First-principles data

hexagonal vanadium disilicide, (11$\bar{2}$0) biaxial strain, ε = +1%
functional: MACE-MPA-0 (machine-learned potential)
atomic volume: 12.8 A^3/atom
lab value: unstrained VSi2 (P6422): volume = 12.82 Å³/atom (diffraction)

Al$_5$P$_2$As$_3$ in I$\bar{4}$m2
functional: GFN1-xTB (tight binding)
atomic volume: 21.5 A^3/atom

Ag$_2$CdSiS$_2$Se$_2$ in Fmm2
functional: HSE06
atomic volume: 24.1 A^3/atom

ZrS$_2$Br$_2$ in C2/m, (001) biaxial strain, ε = -1%
functional: LDA
atomic volume: 24.1 A^3/atom

Be$_2$SnSiAs$_4$ in I$\bar{4}$, (110) biaxial strain, ε = -0.8%
functional: HSE06
atomic volume: 20.2 A^3/atom

intermetallic Ni$_3$PdZn$_8$ in Pm$\bar{3}$m
functional: MACE-MPA-0 (machine-learned potential)
atomic volume: 16.1 A^3/atom

Hf$_2$ZrVN$_4$ (hafnium zirconium vanadium nitride) in P3m1
functional: PBEsol
atomic volume: 10.8 A^3/atom

intermetallic AuCu$_2$Zn in I4/mmm
functional: r2SCAN
atomic volume: 13.6 A^3/atom

Ba$_4$As$_9$P$_3$ in P1
functional: PBEsol
atomic volume: 26.7 A^3/atom

PbSn$_4$SeTe$_4$ in I4mm
functional: HSE06
atomic volume: 32.1 A^3/atom

KAuSeS in Pmc2$_1$
functional: r2SCAN
atomic volume: 26.4 A^3/atom

aluminum phosphate (AlPO$_4$) in Cmcm
functional: PBEsol
atomic volume: 9.7 A^3/atom
lab value: AlPO4 (P3221): volume = 12.88 Å³/atom (298 K, diffraction)

Mo$_2$P$_3$ (molybdenum phosphide) in P$\bar{6}$m2, (0001) biaxial strain, ε = +1.5%
functional: PET-MAD-S 1.6 (machine-learned potential)
atomic volume: 15.8 A^3/atom

LaCo$_2$B$_2$ (lanthanum cobalt boride) in I4/mmm, (001) biaxial strain, ε = -2%
functional: HSE06
atomic volume: 12.7 A^3/atom

AgZnAsS$_4$ in I$\bar{4}$
functional: r2SCAN
atomic volume: 21.8 A^3/atom

hexagonal sodium phosphide in P6$_3$/mmc
functional: PET-OMAD-S (machine-learned potential)
atomic volume: 23.2 A^3/atom
lab value: volume = 23.32 Å³/atom (165 K, diffraction)

CsClF6 in R-3m, -1% uniaxial strain along [11-20]
functional: SCAN+rVV10
atomic volume: 16.6 A^3/atom

B$_2$AsP in P$\bar{4}$m2
functional: HISS
atomic volume: 12.4 A^3/atom

Ba4O3F in Pm-3m
functional: r2SCAN
atomic volume: 21.1 A^3/atom

intermetallic Ti$_2$W$_7$ in P$\bar{3}$m1
functional: PBEsol
atomic volume: 15.5 A^3/atom

SrInAlTeSe$_3$ in Aem2
functional: r2SCAN
atomic volume: 30.8 A^3/atom

intermetallic Ti$_8$Fe$_2$ZnCd in I4/mmm, uniaxial [001] strain of +1.5%
functional: r2SCAN
atomic volume: 15.7 A^3/atom

Y$_2$Rh$_2$PbSi (yttrium rhodium lead silicide) in Imma
functional: PBEsol
atomic volume: 20.5 A^3/atom

MgNiCuZn in F-43m, at 5 GPa
functional: PET-OMat-S (machine-learned potential)
atomic volume: 12.8 A^3/atom